First-principles data

compound & symmetry & case & functional & remark & result & measured \\
\hline
Ca$_2$Zn$_3$TeS$_4$ & I$\bar{4}$m2, tetragonal & - & HSE06 & - & volume 25.7 Å³/atom & - \\
Ba2TeF2 & I4/mmm & - & the Bethe-Salpeter equation for an X-ray absorption spectrum (on r²SCAN's bands) & - & cross-section at the first peak of the F K edge by the Bethe-Salpeter equation 1.26 Mb & - \\
2H-MoTe2 & P63/mmc & start: r²SCAN & GW (G0W0 from r²SCAN) & - & calculated band gap 1.06 eV & band gap = 0.86 eV (2H, 300 K, near-infrared transmission in diamond anvil cell) \\
Al$_4$As$_2$O$_9$ & Pbam, orthorhombic & - & r²SCAN & - & density 3.95 g/cm³; energy above competing phases -3 meV/atom; cohesive energy 5.68 eV/atom & - \\
MgCdSi$_2$P$_4$ & I$\bar{4}$, tetragonal & - & HSE06 & - & calculated least direct gap 2.12 eV; density 3.13 g/cm³; energy above competing phases -2 meV/atom & - \\
samarium vanadium oxide (SmVO$_4$) & I4$_1$/amd, tetragonal & - & r²SCAN & 4f levels left out & calculated band gap 3.36 eV & - \\
Sc2TeSe2 & Immm & (010) surface & r²SCAN & - & surface energy 0.35 J/m2 & - \\
intermetallic Sc$_5$Ga$_3$ & C2/m, monoclinic & (111) slab & r²SCAN & - & work function 3.24 eV & - \\
barium magnesium oxide (BaMgO$_2$) & P3$_1$21, trigonal & - & Boltzmann equation in the hybrid HSE06 & - & share of the lattice thermal conductivity that is tunnelling between modes at 300 K by the Boltzmann equation in HSE06 10.64 %; ratio of the best direction's lattice thermal conductivity to the worst's at 300 K by the Boltzmann equation in HSE06 1.03; lattice thermal conductivity in its worst direction at 300 K by the Boltzmann equation in HSE06 3.91 W/(m K); mean width of the phonons, as a share of their frequency, at 300 K by the Boltzmann equation in HSE06 2.55 %; mean lattice thermal conductivity in HSE06 at 300 K 3.95 W/(m K) & - \\
PbBiO2Cl & Cmcm & - & HSE06 & - & calculated band gap 3.00 eV & optical gap = 2.45 eV (at an unstated temperature, by diffuse reflectance, on a powder) \\
Sr2Mn2CuAs2O2 & I-4m2 & (112) surface & r²SCAN & - & work function 4.19 eV & - \\
(0001) rhombohedral KZn2(BO3)F2 surface & R32, No. 155 & - & r²SCAN & - & ionization energy 5.95 eV & - \\